formula; symmetry; system; method; remark; result; measured
BiSbSe3; -; sheet; DFT (PBEsol); -; harmonic mean of the directional hole effective masses 0.493 mₑ; -
In2YN3; P-3m1; -; DFT (LDA); doubtful; harmonic mean of the directional hole effective masses 0.637 mₑ; -
ordered AgTa0.5Nb0.5O3; C2; -; DFT (PBEsol); -; harmonic mean of the directional hole effective masses 1.433 mₑ; -
ordered Sc0.75Al0.25N; R-3m; -; DFT (r2SCAN); -; "harmonic mean of the directional hole effective masses 0.419 mₑ; arithmetic mean of the Voigt and Reuss shear moduli 158.7 GPa; E_VRH 385.1 GPa; C11 449.9 GPa; C12 126.0 GPa"; -
ordered In0.25Al0.75P0.5As0.5; R3m; -2.25% (0001) biaxial strain, out-of-plane dimension fixed; DFT (PBE); -; harmonic mean of the directional hole effective masses 0.301 mₑ; -
AgCuCl2; P3m1; -; DFT (PBEsol); -; "harmonic mean of the directional hole effective masses 0.686 mₑ; arithmetic mean of the Voigt and Reuss shear moduli 5.24 GPa; E_VRH 15.15 GPa; C11 47.40 GPa; C12 37.73 GPa"; -
ordered K0.5Li0.5TaO3; R3; -; rev-vdW-DF2; -; harmonic mean of the directional hole effective masses 1.546 mₑ; -
ordered MoS1.75Se0.25; P3m1; under an applied pressure of 3 GPa; GFN1-xTB (tight binding); doubtful: it relaxed to a cell whose proportions differ from the given one's by over 8%; harmonic mean of the directional hole effective masses 0.956 mₑ; -
ordered Mg0.25Cd0.25Zn0.5O; Pmm2; (100) biaxial strain, ε = -1%; DFT (LDA); doubtful; harmonic mean of the directional hole effective masses 0.598 mₑ; -
LaLuAl2O6; R32; +2% biaxial strain in the (0001) plane; PBE+D3(BJ); -; harmonic mean of the directional hole effective masses 0.925 mₑ; -
Ga2PBr; P-6m2; -; DFT (LDA); -; harmonic mean of the directional hole effective masses 0.815 mₑ; -
LaF3; Pnma; +1% uniaxial deformation along [100], cell otherwise fixed; DFT (PBEsol); doubtful: the result may have an error that comes from the set-up or the analysis; harmonic mean of the directional hole effective masses 7.321 mₑ; -
ordered SnPb3Se2.5Te1.5; Pm; -; r2SCAN+rVV10; doubtful; harmonic mean of the directional hole effective masses 0.127 mₑ; -
Cu7InO4; P2/m; -; DFT (PBE); doubtful: the gap is so narrow that the bands may be inverted; harmonic mean of the directional hole effective masses 0.955 mₑ; -
orthorhombic GeS; Pnma; -; rev-vdW-DF2; -; harmonic mean of the directional hole effective masses 0.522 mₑ; hole mass = 1.59 m_e (orthorhombic layered, along b, 77 K, ARPES)
ordered Sn0.25Si0.75C; P-43m; (111) biaxial strain, ε = +0.5%; DFT (PBE); -; "harmonic mean of the directional hole effective masses 0.615 mₑ; strain energy 0.792 meV per atom; direction-averaged in-plane stress σ_ip (positive for tension) 2.349 GPa"; -